- AlVSe4 (P2/m), two-dimensional crystal, 1 layer thick: LDA magnetic moment 0.00 μB per atom
- MnNbSi2 (P21), (001) surface, 9.5 Å film: GGA-PBEsol magnetic moment 0.26 μB per atom
- Ni (Fm-3m): LDA magnetic moment 0.60 μB per atom [measured: saturation moment per atom 0.62 μB (experimental value quoted from the CRC Handbook)]
- FeMo2 (P-3m1): GGA-PBEsol magnetic moment 0.82 μB per atom
- RuFe2Ni (P4/mmm), (110) surface, 8.4 Å film: r²SCAN magnetic moment 2.05 μB per atom
- rock salt CrN (Fm-3m): GGA-PBEsol (remark: not the ground state) magnetic moment 0.92 μB per atom
- L12 Fe3Ge, (111) slab, 4.1 Å thick film: LDA magnetic moment 1.78 μB per atom
- CrPCl (P3m1), sheet, 2 layers: LDA magnetic moment 0.67 μB per atom